When pyrite-type osmium diselenide is calculated with BLYP, the formation energy is -0.03 eV per atom. Experimentally, it has a formation enthalpy of -136 kJ/mol, or -0.4698 eV/atom (powder, 298 K, torsion effusion decomposition pressures).
When ordered W0.5Mo0.5Te2 (space group P-6m2) (-1.5% biaxial strain in the (0001) plane) is calculated with rev-vdW-DF2, the electron effective mass is 0.42 electron masses.
When calcite-type AlBO3 (space group R-3c) is calculated with GLLB-SC, the theoretical band gap is 10.08 eV.
We ran DFT-r2SCAN on Cu1 N2 Ti1 Tl1 (space group P-4m2) and found that its density of states within about 0.2 eV of the Fermi level is 0.217 states/eV per atom.
When stannite copper manganese tin sulfide (space group I-42m) is calculated with DFT-r2SCAN, the theoretical band gap is 0.00 eV. In experiments on it, the band gap is 1.59 eV (stannite, direct).
We ran PBE+D3 on Al2 In1 Sb3 (space group Imm2) (remark: doubtful: it includes the strain energy of another functional's geometry) and found that its formation energy is -0.14 eV per atom.
We ran HSE06@PBE on Ag1 Cl6 Li5 (space group P-3m1) and found that its theoretical band gap is 4.98 eV.
We ran DFT-r2SCAN on anti-NiAs-type niobium(III) nitride and found that its volume is 10.7 Å³ per atom. Measurements on it find a volume of 10.55 Å³/atom (diffraction).
We ran DFT-PBE on Cu1 O1 S1 Sb1 (space group R3m) and found that its lattice constant a is 3.903 Å, its lattice constant c is 16.12 Å, its density is 5.467 g/cm³, its mean distance to the nearest neighbour is 2.269 Å, its shortest distance from S to its first shell of neighbours is 2.283 Å and its longest distance from S to its first shell of neighbours is 2.484 Å.
We ran DFT-r2SCAN on cubic aluminium nitride (space group F-43m) (+1.6% biaxial strain in the (001) plane, other dimensions held) and found that its energy relative to the unstrained cell is 7.579 meV/atom and its mean in-plane stress, positive in tension is 7.052 GPa.
When ordered Cd0.8Hg0.2S (space group Imm2) (+2% biaxial strain in the (001) plane) is calculated with DFT-PBEsol, the theoretical band gap is 0.56 eV.
When Ba1 Hg1 Pb1 (space group C2/m) (+1.5% biaxial strain in the (001) plane) is calculated with SevenNet-0 (machine-learned potential), the volume is 35.4 Å³ per atom.